Computed values

Si5C3 (I-42m), -1.5% uniaxial strain along [001] by SevenNet-l3i5 (machine-learned potential) → mean atomic volume 12.6 Å3/atom
Ti2GaP (Cmcm, no. 63) by r²SCAN → mean atomic volume 16.0 Å3/atom
Y4S4TeSe (C2/m, no. 12) by LDA → mean atomic volume 26.9 Å3/atom
SeO3 (P6322) by r²SCAN → mean atomic volume 9.2 Å3/atom [expt.: SeO3 (P-421c): volume = 15.32 Å³/atom (diffraction)]
KInH2F4 (I422) by PBEsol → mean atomic volume 14.2 Å3/atom
AuIn (P6_3/mmc, no. 194) by r²SCAN → mean atomic volume 22.4 Å3/atom
K2ThSnS4 (P2/m, no. 10) by r²SCAN → mean atomic volume 28.1 Å3/atom
WInO4 (P2_1/c, no. 14), ε_[100] = -2.4%, uniaxial by r²SCAN → mean atomic volume 12.0 Å3/atom
In2Ga4N4SbAs (C2, no. 5) by PET-OMat-S (machine-learned potential) → mean atomic volume 19.3 Å3/atom
Ag2CdZrTe4 (I-42m, no. 121) by TM → mean atomic volume 33.0 Å3/atom
Se5S3 (P1, no. 1), under 6 GPa by LDA → mean atomic volume 20.4 Å3/atom
Rh3Pt3Au2Zn4 (I4/mmm, no. 139), ε_[001] = -2.4%, uniaxial by SevenNet-0 (machine-learned potential) → mean atomic volume 15.1 Å3/atom
LiCdPS4 (I-4) by PBEsol → mean atomic volume 22.9 Å3/atom
RbIn2IBr2 (I4/mmm, no. 139) by r²SCAN+SOC → mean atomic volume 41.3 Å3/atom
Cs2NaHgF6 (Fm-3m), at 4 GPa by HSE06 → mean atomic volume 17.0 Å3/atom
In2Al2NAs3 (Amm2, no. 38) by PET-OMAD-S (machine-learned potential) → mean atomic volume 21.7 Å3/atom